Benchmark for LuMn6Ge6 (P6/mmm)

Lattice constant a
- calculated, PBE: 5.165 Å
- lab: 5.215 Å (diffraction)
- lab: 5.211 Å
- lab: 5.199 Å (diffraction)
- lab: 5.208 Å (diffraction)

Lattice constant c
- calculated, PBE: 8.1 Å
- lab: 8.117 Å (diffraction)
- lab: 8.14 Å (diffraction)
- lab: 8.117 Å (diffraction)

Volume
- calculated, r2SCAN: 14.35 Å³/atom
- calculated, PBE: 14.39 Å³/atom
- lab: 14.75 Å³/atom (diffraction)
- lab: 14.62 Å³/atom (diffraction)